* L12 TiAl3: MACE-MPA-0 (machine-learned potential) elastic Debye temperature 582.3 K [experiment: TiAl3 (I4/mmm): Debye temperature 681 K (single crystal, 295 K, from elastic constants, ultrasonic velocities)]
* MnAl3 [Pm-3m]: DFT (PBEsol) elastic Debye temperature 581.5 K
* fcc Co: DFT (PBE) elastic Debye temperature 507.3 K [experiment: Debye temperature 410 K (cubic)]
* L12 Pt3Fe: DFT (PBE) (remark: not the ground state) elastic Debye temperature 289.0 K